Computed values

r2SCAN+rVV10 run on PdSe₂ (palladium diselenide) in #12 finished: volume = 22.8 A^3/atom [experimental value: PdSe2 (Pbca): volume 21.20 Å³/atom (diffraction)]
DFT-PBE run on LaNaTe₂ in #227 finished: mass density = 4.91 g/cm^3, energy relative to the most stable decomposition products = -49 meV atom⁻¹, cohesive energy E_c = 3.94 eV/atom
DFT-r2SCAN run on Pt₄Ti₃ in #148 finished: formation energy = -0.96 eV/atom
DFT-r2SCAN run on BaP₂N₄ in #182 finished: magnetic moment = 0.00 μB/atom